{"compound": "ScInN2", "space_group": "C2/m", "system": "(010) surface, 8.1 Å film", "method": "DFT-r2SCAN", "E_surf [J/m^2]": 2.39}
{"compound": "trigonal Cd3S2Se", "space_group": "P3m1", "system": "neutral cadmium self-interstitial, pure-element reservoirs, 24-atom supercell", "method": "MACE-MPA-0 (machine-learned potential)", "formation energy [eV]": 1.90}
{"compound": "WGeSi", "space_group": "C2/m", "system": "(100) surface, 4.0 Å film", "method": "DFT-r2SCAN", "vacuum work function [eV]": 4.56}
{"compound": "trigonal GeSi5(11-20)", "space_group": "P3m1", "system": "d_slab = 7.8 Å, hydrogen termination", "method": "HSEsol", "calculated electronic band gap [eV]": 1.80}
{"compound": "trigonal Zr2HfCN2", "space_group": "P3m1", "system": "neutral zirconium vacancy defect (next to 6 N), pure-element reservoirs, 24-atom supercell", "method": "DFT-PBEsol", "formation energy [eV]": 3.87}
{"compound": "B11 AgZr(110)", "system": "thickness t = 4.9 Å", "method": "DFT-PBEsol", "vacuum work function [eV]": 4.11}
{"compound": "monoclinic Ga3Al3As4Sb2", "space_group": "Cm", "method": "PET-OMat-S (machine-learned potential)", "polycrystalline P-wave velocity [km s⁻¹]": 4.799, "vt (polycrystal) [km s⁻¹]": 2.797, "ΘD (elastic) [K]": 313.1}
{"compound": "orthorhombic FeScInS4 (iron scandium indium sulfide)", "space_group": "Imma", "method": "DFT-PBE", "magnetic moment per atom [μB per atom]": 0.57}
{"compound": "monoclinic Al6As2PSb3", "space_group": "Cm", "method": "PBE+D3(BJ)", "heat of formation [eV per atom]": -0.22}
{"compound": "monoclinic TaVO5 (tantalum vanadium oxide)", "space_group": "P2_1/m", "system": "(010) face, thickness t = 3.7 Å", "method": "vdW-DF2", "remark": "doubtful: it includes the strain energy of another functional's geometry", "E_surf [J/m^2]": 0.55}
{"compound": "hexagonal ZnPbSSe(10-10)", "space_group": "P6_3mc", "system": "thickness t = 3.4 Å", "method": "HSE06@PBE", "valence band maximum below the vacuum level [eV]": 5.77}
{"compound": "zinc-blende CdSe(110)", "space_group": "F-43m", "system": "thickness t = 8.7 Å", "experiment": "CdSe (hexagonal, P63mc): electron affinity 4.95 eV", "method": "DFT-HSE06", "electron affinity [eV]": 4.08}
{"compound": "In2MoO6", "space_group": "P42/mnm", "system": "(001) surface, 4.8 Å film", "method": "DFT-PBE", "E_surf [J/m^2]": 1.30}
{"compound": "orthorhombic In2GaAlP4 (indium gallium aluminum phosphide)", "space_group": "Pmm2", "system": "neutral aluminum vacancy defect, calculated in a cell of 32 atoms", "method": "DFT-PBE", "remark": "doubtful: the moment doesn't fit the electron count, so bands are partly filled on this k-mesh", "M_tot per cell [μB]": 1.889, "maximum spin magnetic moment on a single atom [μB]": 0.154}
{"compound": "ε-InAu3", "method": "DFT-PBE", "remark": "doubtful: it includes the strain energy of another functional's geometry", "heat of formation [eV per atom]": -0.08}
{"compound": "trigonal EuCd2As2 (europium cadmium arsenide)", "space_group": "P-3m1", "system": "(0001) face, thickness t = 21.8 Å", "method": "DFT-PBE", "mean distance to the closest neighbouring atom [Å]": 2.806, "z_max − z_min of the slab's atomic positions [Å]": 19.38, "minimum interatomic distance [Å]": 2.668}
{"compound": "zinc-blende GaP(110)", "space_group": "F-43m", "system": "thickness t = 11.7 Å", "experiment": "electron affinity 3.74 eV ((110) face, photoemission ionisation energy less the band gap)", "method": "PBE0@PBE", "electron affinity [eV]": 3.58}
{"compound": "Bi2FeAlO6", "space_group": "R3", "system": "Pb substituting for Bi (site 2 of 2), 1 in 6", "method": "DFT-PBE", "lattice parameter a [Å]": 5.526, "unit-cell edge length c [Å]": 13.73, "mean dopant–neighbour distance over the 6 closest atoms [Å]": 2.568, "per-atom volume change ΔV/V0 [%]": -1.370}
{"compound": "rhombohedral ordered PbSe0.5Te0.5(11-20)", "space_group": "R-3m", "system": "thickness t = 8.9 Å", "method": "HSE06@PBE", "electron affinity [eV]": 3.60}
{"compound": "orthorhombic InGaAl2N4 (indium gallium aluminum nitride)", "space_group": "Pmm2", "system": "neutral gallium vacancy defect, calculated in a cell of 32 atoms", "method": "DFT-PBEsol", "calculated largest spacing between adjacent energy levels near the Fermi level [eV]": 1.004}
{"compound": "Co3Cu", "space_group": "Pm-3m", "method": "MEAM (force field)", "volume per atom [A^3/atom]": 11.4}
{"compound": "3R-MoTe2", "space_group": "R3m", "system": "sheet, 2 layers", "experiment": "MoTe2 (P63/mmc): ionisation energy 4.9 eV ((0001) face, photoemission)", "method": "DFT-r2SCAN", "remark": "doubtful", "valence band maximum below the vacuum level [eV]": 5.02}
{"compound": "monoclinic intermetallic CoCu2Au3In6", "space_group": "P2/m", "method": "DFT-r2SCAN", "remark": "doubtful: it includes the strain energy of another functional's geometry", "CoAuIn2–CuAuIn2 mixing energy (Cmmm endmembers as reference) [meV/atom]": 4.959}
{"compound": "Sb2Se3", "space_group": "Pnma", "system": "sheet, 2 layers", "experiment": "Sb2Se3 (Pnma): electron affinity 4.15 eV", "method": "r2SCAN+D3(BJ)", "electron affinity [eV]": 4.18}
{"compound": "monoclinic InScO3 (indium scandium oxide)", "space_group": "C2/m", "method": "SevenNet-0 (machine-learned potential)", "heat of formation [eV per atom]": -2.53}
{"compound": "rock-salt HfN", "space_group": "Fm-3m", "experiment": "a = 4.518 Å (fcc)", "method": "DFT (LDA)", "lattice parameter a [Å]": 4.464}
{"compound": "MgMnZn2Cl8 (magnesium manganese zinc chloride)", "system": "free-standing 2D crystal", "method": "DFT-PBEsol", "electron affinity [eV]": 4.14}
{"compound": "monoclinic Ti3Cr2N5 (titanium chromium nitride)", "space_group": "C2/m", "method": "LAK", "degree of spin polarisation around EF [%]": -13.30, "maximum spin magnetic moment on a single atom [μB]": 2.505}
{"compound": "trigonal Ga2NP", "space_group": "P3m1", "system": "neutral gallium vacancy defect (next to 1 N), calculated in a cell of 36 atoms", "method": "DFT-PBE", "average DOS within approximately ±0.4 eV of the Fermi level [states/eV per atom]": 0.124}
{"compound": "orthorhombic ordered Ga0.5Al0.5As(100)", "space_group": "Pmn2_1", "system": "thickness t = 8.1 Å", "method": "DFT-HSE06", "electron affinity [eV]": 3.56}
{"compound": "alpha-WO3(100)", "space_group": "P4/ncc", "system": "thickness t = 7.9 Å", "method": "r2SCAN+rVV10", "valence band maximum below the vacuum level [eV]": 8.93}
{"compound": "monoclinic As2S3", "space_group": "C2/m", "system": "tin replacing arsenic (6-fold site), 1 out of 12", "method": "PBE+D3(BJ)", "lattice parameter a [Å]": 12.82, "unit-cell edge length b [Å]": 3.598, "unit-cell edge length c [Å]": 9.017, "mean dopant–neighbour distance over the 6 closest atoms [Å]": 2.662, "per-atom volume change ΔV/V0 [%]": 1.074}